Within MACE-MPA-0+D3(BJ) (machine-learned potential), the barium indium oxide Ba2In2O5 in P2_1/c (at the lattice parameters of Ba2Bi2O5) (remark: without LO-TO splitting) is found to have an ω_max(Γ) of 587 1/cm. 3R-NbSe2 (-0.5% [11-20] uniaxial strain) was studied in GFN1-xTB (tight binding) (remark: doubtful: it relaxed to a cell whose proportions differ from the given one's by over 8%; without LO-TO splitting), where its ω_max(Γ) equals 269 1/cm. Within DFT-LDA, the sodium lithium actinium phosphide NaLi2AcP2 in P-3m1 (remark: without LO-TO splitting) is found to have an ω_max(Γ) of 385 1/cm. orthorhombic BaSi2 in Pnma (-1% [010] uniaxial strain) was studied in DFT (PBEsol) (remark: without LO-TO splitting), where its ω_max(Γ) equals 487 1/cm. Measurements on BaSi2 (orthorhombic, Pnma) find a highest zone-centre phonon of 486 cm⁻¹ (film, Raman microscopy). Within DFT (PBEsol), intermetallic PdZr2 in I4/mcm (remark: without LO-TO splitting) is found to have an ω_max(Γ) of 243 1/cm. Mg4P6SSb12 in I-43m was studied in MACE-MPA-0 (machine-learned potential) (remark: without LO-TO splitting), where its ω_max(Γ) equals 359 1/cm. intermetallic TiMo5 in Cmmm was studied in EAM (force field) (remark: without LO-TO splitting), where its ω_max(Γ) equals 300 1/cm. intermetallic Mo2Co3Pt in P-6m2 was studied in HSE06 hybrid DFT (remark: doubtful; without LO-TO splitting), where its ω_max(Γ) equals 438 1/cm. Within SOGGA11, intermetallic TaAg2Ga3 in P4mm (remark: without LO-TO splitting) is found to have an ω_max(Γ) of 185 1/cm. ordered Cd0.4Zn0.6S0.2Se0.8 in R3m (-3% equibiaxial strain in (11-20)) was studied in PET-OMat-S+D3(BJ) (machine-learned potential) (remark: without LO-TO splitting), where its ω_max(Γ) equals 329 1/cm. Within DFT-LDA, Pb2CdS3 in P-3m1 (remark: without LO-TO splitting) is found to have an ω_max(Γ) of 248 1/cm. Within HSE06+D3, Bi2OS2 in P4/nmm (+3% biaxial strain in the (001) plane, other dimensions held) (remark: without LO-TO splitting) is found to have an ω_max(Γ) of 471 1/cm. Within DFT-LDA, the calcium cadmium silver sulfide CaCdAg4S4 in C2/m (remark: without LO-TO splitting) is found to have an ω_max(Γ) of 281 1/cm. Within PET-OMat-S (machine-learned potential), the calcium nickel oxide CaNi4O8 in R-3m (-1% [0001] uniaxial strain) (remark: without LO-TO splitting) is found to have an ω_max(Γ) of 620 1/cm. intermetallic MgRuGa in I4mm was studied in HISS (remark: without LO-TO splitting), where its ω_max(Γ) equals 335 1/cm. Within rVV10, F3Sb in Ama2 (remark: without LO-TO splitting) is found to have an ω_max(Γ) of 520 1/cm.